Simulation summary

monoclinic Zn2SnSeS3 (Cm)
functional: PBEsol
hole mass (harmonic mean over directions): 0.363 m_e
median energy of the optical transitions: 5.120 eV
energy of mixing from Zn2SnSe4 and Zn2SnS4 in the P-42m structure: 2.642 meV/atom

K2Li2SSe (P4mm), neutral S-on-Se antisite, 24-atom cell, from the pure elements
functional: LDA
remark: doubtful: it includes the strain energy of another functional's geometry
defect formation energy: -0.19 eV

monoclinic In5SnSe6 (Cm), intermediate pair configuration
functional: PBEsol
density of states within about 0.4 eV of the Fermi level: 0.110 states/eV per atom

GaN, Hf replacing Ga, on 1 of 18 sublattice sites
functional: LDA
calculated widest gap near the Fermi level: 2.049 eV
calculated gap between filled and empty levels: 0.000 eV
observed: undoped GaN (wurtzite, P63mc): band gap = 3.5 eV

orthorhombic TaW2Mo (Imm2), (010) slab, 9.0 Å thick film
functional: HSE06
remark: doubtful: it includes the strain energy of another functional's geometry
surface energy: 3.39 J/m²

tetragonal Pd2AuZn3 (P4/mmm), neutral Zn-on-Pd antisite, supercell of 24 atoms
functional: LDA
density of states within about 0.4 eV of the Fermi level: 0.323 states/eV per atom

triclinic HfSn3Se8 (P-1), S replacing Se (site 1 of 4), on 1 of 16 sublattice sites
functional: vdW-DF-cx
remark: doubtful: it includes the strain energy of another functional's geometry
substitution energy: -0.46 eV

monoclinic ordered Sr0.2Ca0.8S (C2/m), neutral Li at an interstitial site, supercell size: 30 atoms, reference: pure elements
functional: MACE-MPA-0 (machine-learned potential)
defect formation energy: 0.49 eV

rhombohedral PtNi3 (R-3m), (11-20) slab, 7.8 Å thick film
functional: r2SCAN
density of states within about 0.2 eV of the Fermi level: 0.983 states/eV per atom
spin polarisation near the Fermi level: -68.71 %
largest spin moment on one atom: 0.975 μB

tetragonal La5Au (P4/mmm), (110) slab, 5.3 Å thick film
functional: PBEsol
surface energy: 0.82 J/m²

tetragonal TaNb2Si2 (P4/mbm), (101) slab, 12.3 Å thick film
functional: r2SCAN
calculated band gap: 0.00 eV

tetragonal La2Ni4P3 (I-4m2)
functional: PBEsol
elastic constant C33: 244.6 GPa
elastic constant C44: 67.36 GPa
Poisson's ratio (Hill average): 0.292
longitudinal speed of sound in a polycrystal: 5.770 km/s
transverse speed of sound in a polycrystal: 3.127 km/s
elastic Debye temperature: 413.3 K